Computed values

Calculations on Mg5PbSe6 in #156 with MACE-MPA-0 (machine-learned potential) (remark: without LO-TO splitting) yield a top optical phonon of 287 cm⁻¹. Calculations on In4Ga2PAs5 in C2 with SevenNet-0 (machine-learned potential) yield a lowest optical phonon at the zone centre (negative if imaginary) of 52.86 cm⁻¹. With PBE+U, we obtain for Al2Ba3HfO8 in #8 a hole mass (harmonic mean over directions) of 1.838 m_e. Calculations on layered hexagonal AlN in #194 with PBEsol (remark: doubtful) yield a lowest optical phonon at the zone centre (negative if imaginary) of 271.0 cm⁻¹. Calculations on CGe2Si in #156 (+3% biaxial strain parallel to (0001)) with GFN1-xTB (tight binding) yield a volume of 19.0 Å³ per atom. With EAM (force field), we obtain for Fe3Co7 in Amm2 a bulk modulus of 170 GPa. As measured, Co (Im-3m) has an ordered moment of 1.7 μB (film, for Co). Calculations on bcc Co with PBE yield a density of states within about 0.2 eV of the Fermi level of 1.512 states/eV per atom, a mean Fermi velocity of 3.181 10⁵ m/s, a spin polarisation near the Fermi level of -80.76 % and a largest spin moment on one atom of 1.779 μB. With PBEsol, we obtain for FeNiB2 in Amm2 (+1% biaxial strain in the (001) plane) a volume of 7.9 Å³ per atom.